Simulation summary

- AgAsBa (No. 129): r2SCAN+rVV10 ρ 6.59 g cm⁻³, E_hull (compound itself excluded from the hull) 119 meV/atom, cohesive energy 3.65 eV/atom, total DOS at the Fermi energy 0.02 per eV per atom
- LaN2Zr(10-14) (No. 166): RPBE C adsorption energy (RPBE) 2.73 eV
- As2K2MgO7 (No. 113): a hybrid's calculation of manganese's light (HSE06 ΔSCF on r2SCAN+U's structure, scaled to measurement) Mn²⁺ photoluminescence (PL) energy 2.09 eV
- SrMgP2O7 (P21): r2SCAN+rVV10 formation enthalpy -2.9 eV/atom
- ordered ZnIn0.75Al1.25Se4 (No. 81): r2SCAN+rVV10 magnetic moment per atom 0.0 μ_B/atom
- Mg4Ni4Pu3 (No. 71): r2SCAN (remark: the magnetic order is undecided) magnetic moment per atom 0.0 μ_B/atom
- AuCoO2 (No. 194): r2SCAN+rVV10 formation enthalpy -1.0 eV/atom
- (10−10) face of GaN (added atoms: 1 O and 3 H, structure ID 216417): our DFT code (PBEsol) ΔE vs. initial structure -0.21 eV
- Th3CN2 (P-3m1), (01-12) surface: PBE γ_surf 1.0 J/m^2
- K3BiS3 (P213): r2SCAN+rVV10 atomic volume 29 Å³/atom; vs experiment: volume 30.13 Å³/atom (298 K, diffraction)
- Cu2GeS4Ti (No. 8): r2SCAN formation enthalpy -0.7 eV/atom
- Cl6CuRhTl2 (No. 87): r2SCAN+rVV10 magnetic moment per atom 0.0 μ_B/atom
- KAuF6 (R-3m): r2SCAN+rVV10 magnetic moment per atom 0.0 μ_B/atom
- AgInMg2Te4 (No. 11): HSE06 calculated Eg^dir 1.15 eV
- Cu3PS4 (No. 215): r2SCAN+rVV10 magnetic moment per atom 0.0 μ_B/atom
- BNNdNi(001) (No. 129): RPBE final-state energy EFS for CH4 dissociation (adjacent fragments, RPBE) 1.44 eV
- CuPZn (No. 62): r2SCAN atomic volume 14 Å³/atom
- LuNiSi(101) (No. 62): RPBE final-state energy EFS for CH4 dissociation (adjacent fragments, RPBE) 0.68 eV
- I2O6RbTl (No. 160): HSE06 calculated band gap 3.9 eV
- ordered In0.25Ga0.5Al0.25As (No. 31): the study of doping limits (r2SCAN+rVV10, against HSE06's band edges) E_pin(p-type) − E_VBM -0.78 eV, E_CBM − E_pin for n-type doping -0.33 eV
- In2Na2O6Sn (No. 12): r2SCAN+rVV10 atomic volume 13 Å³/atom
- Si in Ge(001) under +1% strain exposed to Bi at Δμ_Bi = −0.04 eV: our DFT code (LDA) surface energy (E_surf) 0.473 J/m^2, Δμ at which the surface clears -0.631 eV, mean surface stress -0.169 N/m, distance in chemical potential to a phase boundary 0.59 eV, ΔE (segregation) 0.0876 eV
- AsPdSe (No. 29): r2SCAN formation enthalpy -0.4 eV/atom
- Ni3Sb2Se2 (No. 164): r2SCAN magnetic moment per atom 0.0 μ_B/atom
- LaPtPb (P-62m): r2SCAN+rVV10 ρ 12.19 g cm⁻³, E_hull (compound itself excluded from the hull) -55 meV/atom, cohesive energy 5.49 eV/atom, total DOS at the Fermi energy 0.37 per eV per atom
- MgN2Ti (No. 166): DD-r2SCANH DD-r2SCANH minimum direct gap minus fundamental gap 1.15 eV
- AlInSe4Si (No. 23): DD-RSH-CAM calculated band gap energy Eg from DD-RSH-CAM 3.37 eV
- BaGeO6Po (No. 149): r2SCAN+rVV10 atomic volume 15 Å³/atom
- Al6Cu4ScSi2 (No. 71): r2SCAN atomic volume 14 Å³/atom
- three-coordinated O vacancy next to the Sn dopant in the polar phase of HfO2 (Δμ(O) = −4.5 eV): VASP (PBEsol, Makov-Payne) thermodynamic trap depth for the first electron 2.67 eV, optical trap depth of the first electron 3.86 eV, binding energy 0.162 eV
- CaGe (No. 63): r2SCAN formation enthalpy -0.8 eV/atom
- GaLaLi2Se4 (No. 121): r2SCAN+rVV10 ρ 4.94 g cm⁻³, cohesive energy 4.16 eV/atom